{"compound": "CdAl2O4", "space_group": "R-3", "system": "wavelength: 213, thickness: 1000, diameter: 30, bias: 2, gap: HSE06, bands: semilocal", "method": "HSE06, with r2SCAN's spin-orbit correction", "calculated energy gap of the photodiode's absorbing layer [eV]": 4.49}
{"compound": "Ga4As3N", "space_group": "P-43m", "method": "r2SCAN", "E_form [eV per atom]": -0.28}
{"compound": "Cu2SiO3", "space_group": "Cmc21", "method": "r2SCAN-L", "mean ²⁹Si NMR shielding [ppm]": 411, "site-to-site variation in ²⁹Si isotropic magnetic shielding [ppm]": 0}
{"compound": "Ti6Sn7O26", "space_group": "P21/c", "method": "r2SCAN", "E_form [eV per atom]": -2.53}
{"compound": "Ti2Be2C3", "space_group": "P-3m1", "method": "r2SCAN", "net spin moment [μB/atom]": 0.00}
{"compound": "IrBe", "space_group": "Pm-3m", "method": "G₀W₀@r2SCAN", "inelastic lifetime τ of 2 eV electrons in the G0W0 approximation [fs]": 8.0, "λ_IMFP of electrons at an energy of 2 eV (G0W0) [nm]": 8.8, "λ_IMFP of electrons at an energy of 5 eV (G0W0) [nm]": 3.2, "τh at 2 eV (G₀W₀) [fs]": 2.9, "G0W0 hole inelastic mean free path at 2 eV [nm]": 1.7}
{"compound": "ZrNb12N", "space_group": "I4/mmm", "method": "r2SCAN", "volumetric mass density [g/cm^3]": 8.34, "formation energy ΔEcp relative to the most competing phases [meV atom⁻¹]": 15, "cohesive energy per atom [eV per atom]": 6.53, "DOS at the Fermi level [per eV per atom]": 1.15}
{"compound": "CaAl2Si2As2", "space_group": "R-3m", "system": "temperature: 300", "method": "HSE06", "c-axis lattice thermal conductivity at 300 K from the Boltzmann transport equation with HSE06 [W/mK]": 12.71}
{"compound": "Bi2O2(TeO3)", "space_group": "P1", "method": "HSE06", "calculated energy band gap [eV]": 3.16, "experiment": "Bi2O2(TeO3) (Aem2): band gap = 3.21 eV"}
{"compound": "Pd2Te", "space_group": "Pnma", "method": "r2SCAN", "E_form [eV per atom]": -0.31}
{"compound": "Cr4Ti5GeO18", "space_group": "P-1", "method": "r2SCAN+U", "remark": "without LO-TO splitting", "highest-frequency Γ mode without LO–TO splitting [cm-1]": 835}
{"compound": "Sr2TaO4", "space_group": "I4/mmm", "method": "r2SCAN", "net spin moment [μB/atom]": 0.00}
{"compound": "rock-salt TiN", "method": "r2SCAN", "difference in %R between polarizations (λ = 633 nm) [points]": 0, "avg. imaginary dielectric constant from band-to-band transitions (800–2500 nm)": 8.3, "⟨σ_abs⟩/V over the 700–1350 nm band for a small sphere in H₂O [μm² per μm³]": 1.4, "⟨σ_abs⟩/V over the 400–700 nm band for a small sphere in H₂O [μm² per μm³]": 44.8}
{"compound": "CuZnAuGeTe4", "space_group": "I-4", "method": "HSE06+D3", "cell volume per atom [Å^3/atom]": 27.2}
{"compound": "RbHgCd2Te3", "space_group": "P42/mnm", "method": "r2SCAN", "bulk modulus B [GPa]": 27}
{"compound": "HfSe2S", "space_group": "P21/m", "method": "vdW-DF-cx", "E_form [eV per atom]": -1.15}
{"compound": "Be5PtTe6", "space_group": "P42/mmc", "method": "r2SCAN", "bulk modulus B [GPa]": 64}
{"compound": "ordered Sn0.375Ge0.5Si0.125", "space_group": "C2", "method": "r2SCAN+rVV10", "bulk modulus B [GPa]": 63}
{"compound": "LiLaTi2Te6", "space_group": "Cmc21", "method": "r2SCAN", "net spin moment [μB/atom]": 0.00}
{"compound": "CaSiN2", "space_group": "P212121", "system": "(101) surface", "method": "r2SCAN", "surface formation energy [J/m^2]": 1.74}
{"compound": "SrI2·6H2O", "space_group": "P321", "method": "HSE06", "calculated energy band gap [eV]": 4.49}
{"compound": "SrMo2O7", "space_group": "C2/c", "method": "r2SCAN", "rigidity modulus [GPa]": 4, "tensile modulus [GPa]": 12}
{"compound": "Sn2SbAs2", "space_group": "R-3m", "method": "vdW-DF3-opt2", "E_form [eV per atom]": 0.00}
{"compound": "chalcopyrite CuInTe2", "method": "r2SCAN", "E_form [eV per atom]": -0.37, "experiment": "formation enthalpy = -107.1 kJ/mol"}